{"compound": "InAlBN₃", "space_group": "P3m1, #156", "method": "HSEsol", "theoretical minimum direct energy gap [eV]": 2.221}
{"compound": "GaAl₃P₂As₂", "space_group": "P3m1, #156", "method": "r2SCAN+D3(BJ)", "theoretical minimum direct energy gap [eV]": 1.900}
{"compound": "CuPt-type InAlP₂", "system": "-4.5% biaxial strain in the (0001) plane", "method": "GW (G₀W₀@PBEsol)", "theoretical minimum direct energy gap [eV]": 1.901, "experimental value": "Al0.5In0.5P (alloy, F-43m): smallest direct gap 2.69 eV (film, 5 K)"}
{"compound": "In3ScO6", "space_group": "R3", "method": "GGA-PBE", "theoretical minimum direct energy gap [eV]": 2.128}